Computed values

1. Ba2CaBr6 (Fm-3m, no. 225): PBE calculated Eg^dir 3.42 eV
2. MgP4 (P41212): HSE06 calculated Eg^dir 2.14 eV
3. HgIBr (Cm): HSE06 calculated Eg^dir 3.09 eV; vs experiment: HgIBr (alloy, Cmc21): band gap 2.7 eV (approximate absorption edge from UV-vis diffuse reflectance)
4. HgPt2I6 (Pc, no. 7): HSE06 calculated Eg^dir 2.16 eV
5. CsCuUSe3 (Cmcm, no. 63): r2SCAN+rVV10 calculated Eg^dir 0.63 eV
6. WSeBr3 (C2/m): HSE06 calculated Eg^dir 1.83 eV
7. KHAs2O6 (P1): HSE06 calculated Eg^dir 5.41 eV, theoretical density 2.81 g/cc, energy above the lowest-energy combination of other phases 56 meV atom⁻¹
8. CrSeBr (I41md, no. 109): r2SCAN calculated Eg^dir 1.39 eV